Calculations on sodium metaborate (#167) with HSE06 yield a theoretical band gap of 6.0 eV.
Calculations on HfTi$_2$C$_3$ (#164) with r2SCAN yield a net moment of 0.0 μB/atom.
Calculations on Sc$_3$Au$_4$Zn$_2$ (#139) with r2SCAN yield a volume of 18 Å³/atom.
Calculations on the (010) surface plane of Sr$_2$CaP$_4$ (#43) with r2SCAN yield a surface energy of 0.6 J/m2.
With PBEsol+DMFT at 600 K with a fixed double counting, paramagnetic, we obtain for LuNi$_2$Ge$_3$ (#139) (double counting: fixed, bands: pbesol, kelvin: 600) a paramagnet's gap by DMFT of 0.0 eV, a mass enhancement by DMFT of 1.20, an electronic heat capacity coefficient γ by DMFT, per formula unit of 7.9 mJ/(mol K²), a paramagnet's largest lasting local moment along one axis by DMFT of 0.10 μB and a largest instantaneous local moment along one axis by DMFT of 1.00 μB.
Calculations on SrBiMnFeO$_6$ (#146) with r2SCAN yield a volume of 12 Å³/atom.
With diffusion Monte Carlo on cohesion (with LDA's fixed nodes, against r²SCAN), we obtain for Ca$_3$SiBr$_2$ (#12) a correction by diffusion Monte Carlo to the cohesive energy of -0.16 eV per atom.
With HSE06, we obtain for AcTaO$_4$ (#36) a theoretical band gap of 4.8 eV.
With HSE06, we obtain for Cs$_3$Mg$_2$F$_7$ (#139) a theoretical least direct gap of 8.72 eV.
With r2SCAN, we obtain for HfPdAs (#189) a net moment of 0.0 μB/atom.
Calculations on FeTaTe3 (P21/m) with r²SCAN+rVV10 yield a net moment of 0.0 μB/atom.
Calculations on PbMg2F6 (P4/mmm) with r2SCAN yield a bulk modulus of 84 GPa.
With r2SCAN, we obtain for Cu3Au-type HfRh$_3$ a net moment of 0.0 μB/atom.
Calculations on the (0001) surface plane of MgZnTi$_2$O$_6$ (#146) with r2SCAN yield a surface energy of 1.0 J/m2.
Calculations on D019 Co$_3$Pt with r2SCAN yield a volume of 12 Å³/atom.
With r²SCAN+rVV10, we obtain for the (101) surface plane of Mg$_2$CdTe$_3$ (#9) a surface energy of 0.4 J/m2.
Calculations on Sr$_2$Sn(OH)$_8$ (#14) with r²SCAN+rVV10 yield an energy of formation of -1.7 eV/atom.
With r2SCAN, we obtain for the (10$\bar{1}$4) surface plane of Fe$_3$CoGa (#166) a surface energy of 2.4 J/m2.
With r2SCAN, we obtain for CaFe4B4 (P42/n) a largest atomic moment of 1.82 μB, a magnetisation of 0.00 T, a size of the spin polarisation at Fermi level of 0.00 % and a lead of parallel spins over the best other order of -98.7 meV per magnetic atom.
Calculations on Er$_5$Ge$_3$N (#193) with r²SCAN+rVV10 yield a density of 9.55 g/cm³, an energy above competing phases of 8 meV/atom and a states at Fermi level of 0.09 per eV per atom.
With r²SCAN+U, we obtain for Ni$_{18}$MnO$_{20}$ (#139) a volume of 9 Å³/atom.
Calculations on scheelite-type barium tungstate with r2SCAN yield a shear modulus of 26 GPa and a Young's modulus of 69 GPa.
With r²SCAN+rVV10, we obtain for Cs$_2$K$_4$Co$_2$O$_5$ (#136) an energy of formation of -1.4 eV/atom.
With HSE06, we obtain for Li$_8$Sb$_2$Te (#71) a theoretical band gap of 1.4 eV.
Calculations on the (10$\bar{1}$1) surface plane of Ta$_2$Ni$_3$Ga (#194) with r2SCAN yield a work function of 4.0 eV.
In the lab, Nb2Se3 (P21/m) shows a volume of 20.02 Å³/atom (diffraction). With PBEsol, we obtain for Nb$_2$Se$_3$ (#11) a volume of 20 Å³/atom.
With r2SCAN, we obtain for MnNi5 (Cmmm) a bulk modulus of 197 GPa.
With r2SCAN, we obtain for Cd$_2$GeSiP$_4$ (#82) an energy of formation of -0.2 eV/atom.
With r2SCAN, we obtain for BaSi$_6$ON$_8$ (#44) a net moment of 0.0 μB/atom.
Calculations on wurtzite-stannite Cu$_2$MgSiSe$_4$ with derived from DFT (r²SCAN) yield a band gap of the r2SCAN run from which G0W0 starts of 1.33 eV.
Calculations on the (102) surface of chalcopyrite CuGaS2 (I-42d) with r²SCAN+rVV10 yield a surface energy of 0.8 J/m2.
With r2SCAN, we obtain for Li$_3$AuBi (#160) a theoretical band gap of 0.0 eV.